Computed values

Formula & Symmetry & Case & Method & Average volume per atom [Å³ per atom] & expt. \\
\hline
Ti3Ag & #221 & -1% biaxial strain in the (001) plane & DFT (PBE) & 17.1 & unstrained Ti3Ag (P4/mmm): volume = 17.31 Å³/atom (diffraction) \\
PbO & #129 & - & DFT (LDA) & 19.4 & volume = 19.84 Å³/atom (diffraction) \\
ordered Mg0.25Zn0.75O & #156 & -1% biaxial strain in the (11-20) plane & rigid-ion Morse (force field) & 11.6 & - \\
SbNiS3 & #12 & at 3 GPa & DFT (LDA) & 17.6 & - \\
ordered Ta0.25Nb0.75N & #156 & - & DFT (LDA) & 10.4 & - \\
4H diamond (C) & P63/mmc & - & rev-vdW-DF2 & 5.7 & C (Fd-3m): volume = 5.67 Å³/atom (303 K, diffraction) \\
2H-CuScO2 & #194 & - & PET-OMAD-S+D3(BJ) (machine-learned potential) & 12.3 & volume = 12.74 Å³/atom (290 K, diffraction) \\
CdZnGeO4 & #26 & at 4 GPa & SevenNet-0 (machine-learned potential) & 10.9 & - \\
CuPdNiSn & #216 & - & DFT (PBE) & 14.8 & - \\
NaNi4Sb12 & #204 & - & DFT (PBEsol) & 22.6 & - \\
alpha-Sn & #227 & - & DFT (PBE) & 36.9 & volume = 34.19 Å³/atom (diffraction) \\
ScNbFe4 & #187 & at 5 GPa & PET-OMat-S (machine-learned potential) & 12.9 & - \\
ordered In0.25Ga0.75Se & #8 & -0.8% biaxial strain in the (100) plane & rev-vdW-DF2 & 25.9 & - \\
K2TaNbO6 & #225 & at 5 GPa & PET-MAD-S 1.6+D3(BJ) (machine-learned potential) & 12.3 & - \\
K2GaBO4 & F-43m & at 7.5 GPa & DFT (r2SCAN) & 12.7 & - \\
RuIrCuAg & #99 & - & DFT (PBEsol) & 13.9 & - \\